Mo₂InC in P6̄m2 by r2SCAN -> electron-phonon resistivity at 300 K 40.3 uOhm cm
In₂Ga₂STe₃ in P3m1, -1.5% biaxial strain parallel to (0001) by HISS -> calculated energy gap 1.47 eV
3R-molybdenum(IV) selenide in R3m, uniaxial strain ∥ [0001]: -2.4% by HSE06+D3(BJ) -> calculated minimum direct band gap 1.882 eV [measured: unstrained MoSe2 (2H, P63/mmc): smallest direct gap = 1.69 eV (single crystal, 77 K, A exciton series limit, E perpendicular to c, exciton absorption series)]
LaSeCl in F-43m by r2SCAN -> ΔEf -2.50 eV/atom
LiCu₃ in R3̄m by PBEsol -> electronic density of states near the Fermi level (within about 0.4 eV) 0.286 states/eV per atom, Γ-point frequency of the computational cell's topmost phonon branch 441.0 cm-1
CuInSiS4 in I-4 by HSE12s -> calculated minimum direct band gap 3.006 eV
Ta₄NiIr₇ in C2/m, +2% biaxial strain parallel to (001) by HSE06 -> lowest zone-centre optic mode frequency (negative when imaginary) 43.55 cm-1
InGaTe in P3m1 by r²SCAN+SOC -> atomic volume 27.4 Å³ per atom
La₂ScAg in P4mm by PET-OMat-S (machine-learned potential) (remark: without LO-TO splitting) -> highest phonon wavenumber at q = 0 (without LO–TO splitting) 153 cm-1
In2Ga2S3Se in Cm by rVV10 (remark: without LO-TO splitting) -> highest phonon wavenumber at q = 0 (without LO–TO splitting) 311 cm-1
AlIn3O4 in Amm2 by HISS -> bulk modulus B0 111 GPa
AuGaSe₂ in I4̄2d, at the lattice parameters of AgGaSe₂ by r2SCAN -> lowest zone-centre optic mode frequency (negative when imaginary) -28.13 cm-1
chromium disilicide in P4/mmm by PET-OMat-S (machine-learned potential) (remark: not the ground state) -> bulk modulus B0 142 GPa [measured: CrSi2 (P6222): bulk modulus = 172 GPa (single crystal)]
Fe₂IrZn in P4/mmm by HSE06 -> net magnetization 1.66 μB/atom
AlInGaBAs₄ in Pm, external pressure of 3 GPa by PBEsol (remark: without LO-TO splitting) -> highest phonon wavenumber at q = 0 (without LO–TO splitting) 594 cm-1
MgCaZn3Te5 in Imm2 by DD-r²SCANH -> calculated minimum direct band gap 2.759 eV